Crystal	Symmetry	Case	Method	Remark	Electron affinity [eV]	experiment
NaBiS$_{2}$ (sodium bismuth disulfide)	R$\bar{3}$m, #166	(11$\bar{2}$0) face, 4.1 Å thick layer	HSE06@PBE	-	2.38	-
Ga$_{5}$InTe$_{6}$	Cm, #8	two-dimensional crystal, thickness 1 layer	r2SCAN+D3(BJ)	-	3.70	-
AlY$_{3}$O$_{6}$ (010) surface	Cm, #8	3.5 Å thick layer	PBEsol	-	2.25	-
Hf2S3Se	Cm	sheet, 1 layer	PBE0@PBE	-	4.41	-
Na$_{2}$CsBO$_{3}$ (100) surface	Pmmn, #59	8.8 Å thick layer	HSE06@PBE	-	2.03	-
Ta$_{2}$O$_{5}$ (ditantalum pentoxide)	Cmmm, #65	(010) face, 6.6 Å thick layer	PBE	-	3.66	Ta2O5 (phase not stated): electron affinity = 3.3 eV
ordered Hf$_{0.5}$Zr$_{0.5}$O$_{2}$ (010) surface	P2$_{1}$/m, #11	7.1 Å thick layer	HSE06@PBE	-	1.62	-
In$_{3}$P$_{2}$Sb (100) surface	I$\bar{4}$m2, #119	8.8 Å thick layer	r2SCAN+D3(BJ)	-	4.03	-
GaAl4P5	R3m	(11-20) surface, 5.8 Å film	HSE06	-	4.92	-
3R-MoTe2	R3m	sheet, 4 layers	rev-vdW-DF2	doubtful	4.25	MoTe2 (P63/mmc): electron affinity = 4.14 eV (film, 5.6 nm, UPS valence edge combined with the Tauc gap)
4H-carborundum (10$\bar{1}$0) surface	P6$_{3}$mc, #186	5.3 Å thick hydrogen-passivated film	LDA	-	2.14	-
Ba2Bi2O2Se3	C2/m	(010) surface, 8.3 Å film	PBEsol	-	2.96	-
ZnGePAs (11$\bar{2}$0) surface	R3m, #160	3.9 Å thick layer	LDA	-	4.42	-
Al$_{2}$GaAs$_{3}$ (11$\bar{2}$0) surface	P3m1, #156	10.1 Å thick layer	LDA	-	4.63	-
antifluorite disodium telluride (111) surface	-	4.1 Å thick layer	LDA	-	2.14	-
4H-stannic sulfide	-	two-dimensional crystal, thickness 1 layer	PBEsol+D3	-	5.22	SnS2 (P-3m1): electron affinity = 4.16 eV (single crystal, 300 K, slight surface contamination, possible band bending, XPS and IPES)